When LaAg₃ (R3̄m) (P = 12 GPa) is calculated with GGA-PBEsol, the lattice constant a is 5.414 Å, the lattice constant c is 26.94 Å, the density is 10.11 g/cm³, the mean distance to the nearest neighbour is 2.819 Å and the mean distance from the Ag site to its first shell of neighbours is 2.923 Å. We ran GGA-PBEsol on Ba3Ti2SnO9 (Pmm2) and found that its mean electron effective mass is 1.46 electron masses. When La3Al3N2O6 (Cm) is calculated with MACE-MPA-0 (machine-learned potential) (remark: without LO-TO splitting), the highest zone-center phonon frequency is 890 cm⁻¹. When NaMgCrF6 (P321) is calculated with PBE+U, the formation energy is -3.32 eV per atom. As measured, NiMn (P4/mmm) has a volume of 11.89 Å³/atom (diffraction). When NiMn (P-6m2) is calculated with MACE-MPA-0 (machine-learned potential), the volume is 11.0 Å³ per atom. When Ba2RuNbO6 (P4/mmm) is calculated with LDA (VWN), the density of states within about 0.2 eV of the Fermi level is 0.465 states/eV per atom and the largest spin moment on one atom is 0.001 μB. When PbBiFeTiO₆ (Imm2) (under biaxial strain of +3% in the (001) plane, other dimensions fixed) is calculated with GGA-PBEsol, the mean electron effective mass is 1.72 electron masses. When SrMgSi (P4/nmm) is calculated with r²SCAN, the volume is 25.8 Å³ per atom. When GeSiN₂O (Cc) is calculated with GGA-PBE (remark: doubtful: it includes the strain energy of another functional's geometry), the energy relative to the Cm order is 7.190 meV/atom. Experiment gives unstrained BiOI (P4/nmm) a smallest direct gap of 1.94 eV (298 K, optical absorption). When tetragonal bismuth oxyiodide (P4/nmm) (under biaxial strain of +0.8% in the (001) plane) is calculated with HSE06@PBE, the calculated smallest direct gap is 2.421 eV. When TiTaWCo9 (P3m1) (-1.2% uniaxial strain along [0001]) is calculated with r²SCAN, the calculated band gap is 0.00 eV. When ordered Cs₀.₅Rb₀.₅GeCl₃ (Pm) is calculated with DFT-LDA (remark: doubtful), the hole mass (harmonic mean over directions) is 2.010 m_e. As measured, S (Fddd) has a band gap of 2.65 eV (direct). We ran GW (G0W0@PBEsol) on sulfur (P3₁21) and found that its calculated band gap is 3.02 eV. When Sn2CGe (P3m1) is calculated with PET-OMat-S (machine-learned potential), the volume is 21.4 Å³ per atom. When silver selenide (Fm3̄m) (under biaxial strain of +2.4% in the (001) plane, other dimensions fixed) is calculated with r²SCAN, the energy relative to the unstrained cell is 9.453 meV/atom and the mean in-plane stress, positive in tension is 2.743 GPa. When YSc₂InN₄ (P4mm) is calculated with GGA-PBEsol, the formation energy is -1.43 eV per atom.